First-principles data

Q: What does DFT (PBE) give for ordered Hg$_{1.5}$Zn$_{1.5}$P$_2$ (P$\bar{4}$3m, No. 215)?
A: The volume is 21.9 Å³ per atom.

Task: estimate the PBE+D3(BJ) result for ZrPtS$_4$ (P2/m, No. 10).
Answer: volume 19.7 Å³ per atom

Task: estimate the DFT (PBE) result for Cs$_2$InBiBrCl$_5$ (I4mm, No. 107).
Answer: energy of formation -1.44 eV per atom

Task: estimate the DFT (PBEsol) result for MoRu (P$\bar{6}$m2, No. 187) (-2% uniaxial strain along [11-20]).
Answer: density of states within about 0.2 eV of the Fermi level 0.870 states/eV per atom, mean Fermi velocity 5.211 10⁵ m/s, energy relative to the unstrained cell 6.140 meV/atom and uniaxial stress, positive in tension -7.358 GPa

Q: What does optB88-vdW give for Pt$_2$Si$_3$C$_3$Sn$_2$ (P3m1, No. 156)?
A: The density of states within about 0.2 eV of the Fermi level is 0.289 states/eV per atom.

Q: What does PET-OMat-S (machine-learned potential) give for Ba$_2$Zn$_3$O$_5$ (Immm, No. 71) (at 4 GPa)?
A: The volume is 14.3 Å³ per atom.

Q: What does DFT (PBE) give for Cd$_3$STe$_2$ (Cm, No. 8) (+2.4% biaxial strain in the (001) plane, other dimensions held)?
A: The energy relative to the unstrained cell is 9.401 meV/atom and the mean in-plane stress, positive in tension is 1.969 GPa.

Q: What does DFT (PBE) give for Ag$_4$CuAuIn$_2$ (Pmm2, No. 25)?
A: The bulk modulus is 89 GPa.

In the lab, NaCl (Fm-3m) shows a band gap of 8.5 eV (NaCl type).
Task: estimate the HSE06@PBE result for rock-salt NaCl (Fm-3m).
Answer: computed band gap 6.49 eV

Q: What does PET-OMat-S (machine-learned potential) give for MgMo4Al (C2/m) (remark: without LO-TO splitting)?
A: The top optical phonon is 341 cm⁻¹.

Task: estimate the MACE-MPA-0 (machine-learned potential) result for spinel CuAl$_2$O$_4$ (on the lattice of CuGa2O4).
Answer: shear modulus (Hill average) 60.48 GPa, Young's modulus (Hill average) 152.7 GPa, elastic constant C11 164.9 GPa, elastic constant C12 78.26 GPa, elastic constant C44 75.61 GPa and Poisson's ratio (Hill average) 0.263

Task: estimate the DFT (PBE) result for CoAg$_3$ (Pmm2, No. 25).
Answer: density of states within about 0.2 eV of the Fermi level 1.028 states/eV per atom, mean Fermi velocity 2.515 10⁵ m/s, spin polarisation near the Fermi level -73.31 % and largest spin moment on one atom 1.800 μB

Task: estimate the PW91 result for a sheet of SnTe2.
Answer: density of states within about 0.2 eV of the Fermi level 0.503 states/eV per atom

Task: estimate the DFT (PBE) result for TiGeN2O (Cc) (+1.5% shear strain between [001] and [100]).
Answer: computed smallest direct gap 2.645 eV

Task: estimate the DFT (PBEsol) result for ordered AlAs$_{0.5}$Sb$_{0.5}$ (Cm, No. 8) (-0.8% biaxial strain in the (100) plane).
Answer: volume 25.7 Å³ per atom

Task: estimate the SevenNet-0 (machine-learned potential) result for Mg2TiSiO6 (R3).
Answer: volume 9.8 Å³ per atom

Task: estimate the DFT (PBE) result for TiNiGeSi (Pmn21) (+6.75% shear strain between [001] and [100]).
Answer: density of states within about 0.2 eV of the Fermi level 0.327 states/eV per atom, energy relative to the unstrained cell 5.899 meV/atom and shear stress 2.102 GPa

Q: What does r2SCAN meta-GGA give for ZrTi$_2$N$_3$ (P$\bar{3}$m1, No. 164) (P-3m1 order with 33% unlike pairs)?
A: The density of states within about 0.4 eV of the Fermi level is 0.354 states/eV per atom.

Q: What does DFT (PBEsol) give for GePb$_2$O$_6$ (C2, No. 5)?
A: The density is 8.171 g/cm³, the mean distance to the nearest neighbour is 1.940 Å, the lattice constant a is 10.38 Å, the lattice constant b is 4.109 Å, the lattice constant c is 5.851 Å and the β of the conventional cell is 108.2 °.

Task: estimate the r2SCAN meta-GGA result for Pt$_2$Pd$_2$GeSi (Cm, No. 8) (+2.4% uniaxial strain along [010]).
Answer: longest distance from Pd to its first shell of neighbours 3.049 Å and mean transverse strain -0.989 %

Task: estimate the MACE-MPA-0 (machine-learned potential) result for VMoAs$_2$ (P$\bar{6}$m2, No. 187).
Answer: lowest optical phonon at the zone centre (negative if imaginary) 41.94 cm⁻¹

When CoPt (P4/mmm) is measured, the ordered moment is 1.7 μB (for Co, on a powder).
Q: What does rSCAN give for L10 CoPt (P4/mmm, No. 123) (spins alternating (001) planes)?
A: The density of states within about 0.4 eV of the Fermi level is 0.854 states/eV per atom and the largest spin moment on one atom is 2.108 μB.

Q: What does WC give for CuAu-ordered AgInSe$_2$ (P$\bar{4}$m2, No. 115)?
A: The lowest optical phonon at the zone centre (negative if imaginary) is 30.65 cm⁻¹.

Q: What does DFT (PBEsol) give for TiSiO4 (F-43m) (at 1.5 GPa) (remark: doubtful)?
A: The hole mass (harmonic mean over directions) is 1.628 m_e.

Task: estimate the DFT-LDA result for PbGe (F$\bar{4}$3m, No. 216) (at 4.5 GPa) (remark: doubtful).
Answer: mean Fermi velocity 8.361 10⁵ m/s

Task: estimate the AM05 result for AuCu3-type LaPd$_3$ (remark: doubtful: it includes the strain energy of another functional's geometry).
Answer: energy of formation -0.74 eV per atom

Task: estimate the GW (G0W0@PBE) result for In2AlP3 (P3m1) (on the lattice of In2AlAs3).
Answer: computed smallest direct gap 1.054 eV

Task: estimate the r2SCAN meta-GGA result for an isolated sheet of SnO (-1.5% uniaxial strain along a shortest lattice vector).
Answer: hole mass (harmonic mean over directions) 4.039 m_e, energy relative to the unstrained cell -0.033 meV/atom and uniaxial stress, positive in tension -0.015 N/m

Q: What does DFT (PBE) give for NaAg$_4$Sb$_2$ (R$\bar{3}$m, No. 166)?
A: The volume is 23.3 Å³ per atom.

As measured, unstrained MgF2 (P42/mnm) has a volume of 10.88 Å³/atom (diffraction).
Task: estimate the DFT-LDA result for sellaite (MgF$_2$) (+1.5% biaxial strain in the (001) plane).
Answer: volume 10.6 Å³ per atom

Task: estimate the DFT (PBE) result for In5GaN5Sb (P3m1).
Answer: energy of formation 0.08 eV per atom

Task: estimate the DFT (PBEsol) result for Li$_2$InGaO$_4$ (P2/m, No. 10).
Answer: density 5.504 g/cm³, mean distance to the nearest neighbour 2.086 Å, lattice constant a 5.215 Å, lattice constant b 3.046 Å, lattice constant c 5.305 Å and β of the conventional cell 110.1 °